Simulation summary

We ran RPBE on a (101)-oriented surface of orthorhombic NaSn2S3 (space group Immm) (remark: perhaps lowered by a distortion) and found that its surface energy per unit area is 0.1 J m⁻².
We ran r²SCAN on a (110)-oriented surface of Mo (molybdenum) and found that its work function φ is 4.6 eV. In experiments on the (110) surface of Mo (Im-3m), the work function is 4.95 eV ((110) face).
We ran DD-r2SCANH with spin-orbit coupling on AgMg2InTe4 (space group I-42m) and found that its theoretical bandgap energy is 2.2 eV.
When AuS2Br (space group C2221) is calculated with HSE06, the theoretical minimum direct band gap is 1.49 eV and the theoretical band gap including spin-orbit coupling is 1.44 eV.
We ran HSE06 on monoclinic RbLiMoO4 (lithium rubidium molybdate) (space group Cc) and found that its theoretical minimum direct band gap is 6.16 eV.
When a (10-10)-oriented surface of hexagonal Lu5NiPb3 (space group P-62m) (nonmagnetic calculation) is calculated with r2SCAN+rVV10, the work function φ is 4.2 eV.
When orthorhombic La3Pd4Zn4 (space group Immm) is calculated with PBEsol, the bulk modulus B0 is 91 GPa.
We ran r²SCAN on tetragonal Hf3P (space group P4_2/n) and found that its bulk modulus B0 is 146 GPa.
When a (010)-oriented surface of triclinic Zr6CuO (space group P-1) is calculated with r2SCAN+rVV10, the work function φ is 3.4 eV.
We ran r²SCAN on cubic La4N (space group Pm-3m) and found that its crystallographic density Dx is 6.52 g/cm^3, its cohesive energy (E_coh) is 4.64 eV per atom and its DOS(EF) is 0.838 per eV per atom.
We ran r²SCAN on monoclinic Cr3Ir7 (space group C2/m) and found that its formation energy from the elements is -0.2 eV per atom.
We ran r²SCAN on ZnIn2SnP4 (space group I-42m) and found that its crystallographic density Dx is 4.62 g/cm^3, its energy relative to the most stable decomposition products is 7 meV per atom and its cohesive energy (E_coh) is 3.20 eV per atom.
When a (110)-oriented surface of tetragonal Zr4MnCu (space group P4/mcc) is calculated with r²SCAN, the surface energy per unit area is 1.9 J m⁻².
We ran r2SCAN+rVV10 on Sn3F8 (space group P21/c) and found that its formation energy from the elements is -2.6 eV per atom.
We ran r²SCAN on monoclinic MnPdO4 (space group P2_1/c) and found that its net magnetic moment μ is 0.0 μ_B/atom.
When tetragonal CaYAlO4 (calcium yttrium aluminate) (space group I4mm) is calculated with HSE06, the theoretical bandgap energy is 5.1 eV.
When cubic CaYAl4 (space group F-43m) is calculated with r²SCAN, the formation energy from the elements is -0.5 eV per atom.
When a (110)-oriented surface of tetragonal GaBP2 (space group I-42d) is calculated with r²SCAN, the surface energy per unit area is 1.2 J m⁻².
We ran PBEsol on the (210) surface of Zr4TaAl3 (space group I4/mcm) and found that its work function φ is 4.1 eV.
We ran r²SCAN on a (100)-oriented surface of orthorhombic NaCu2Ga3 (space group Cmcm) (remark: on the NaGa side of (100), N next to Na, H to Ga) and found that its r²SCAN co-adsorption energy of adjacent NH3 fragments is 0.09 eV.
We ran r2SCAN+rVV10 on tetragonal AgZn2InPo4 (space group I-42m) and found that its surface energy of the most stable (001) termination is 0.361 J m⁻².
We ran r2SCAN0 on forsterite (dimagnesium silicate) and found that its cell volume per atom is 10 Å^3/atom. Experiment gives Mg2SiO4 (Pnma) a volume of 10.37 Å³/atom (diffraction).
We ran the study of a defect (r2SCAN, against HSE06's band edges) on interstitial Cu in Cu6Zn3Sn3Se4S8 (space group Cm) and found that its mid-gap defect formation energy in the most favourable chemical-potential limit is 1.07 eV and its formation energy of the interstitial with the Fermi level at midgap, referenced to the pure element is 1.07 eV.
We ran HSE06 on rhombohedral Sc6WO12 (space group R-3) and found that its net magnetic moment μ is 0.0 μ_B/atom.